GGA-PBEsol run on Cs₂SeBr₆ (space group Fm3̄m), uniaxial strain ∥ [111]: +2.4%, transverse dimensions constant finished: total (electronic + ionic) dielectric constant = 8.2
GGA-PBE run on hexagonal LiO, uniaxial strain ∥ [112̄0]: +1.6%, transverse dimensions constant finished: total (electronic + ionic) dielectric constant = 10.7
GGA-PBE run on rock-salt AgCl, in the NaCl lattice finished: total (electronic + ionic) dielectric constant = 22.2 [experiment: unstrained AgCl (Fm-3m): static permittivity 12.3 (at 2 MHz)]
GGA-PBEsol run on ordered Mg₀.₂₅Zn₀.₇₅O (space group Pmm2), 5 GPa (remark: doubtful) finished: total (electronic + ionic) dielectric constant = 8.2
GGA-PBEsol run on rutile SnO2 (space group P42/mnm) (remark: doubtful) finished: total (electronic + ionic) dielectric constant = 12.3 [experiment: static permittivity 14 (cassiterite, natural mineral grains)]
r2SCAN meta-GGA run on matlockite-type BaFI (space group P4/nmm), -0.75% uniaxial strain along [110] finished: total (electronic + ionic) dielectric constant = 9.1 [experiment: unstrained BaFI (P4/nmm): static permittivity 8.8]
GGA-PBEsol run on Al3SbAs2 (space group I-4m2) (remark: doubtful) finished: total (electronic + ionic) dielectric constant = 12.5
GGA-PBEsol run on TiGeO4 (space group P21/c), -4.5% uniaxial strain along [100] (remark: doubtful) finished: total (electronic + ionic) dielectric constant = 126.2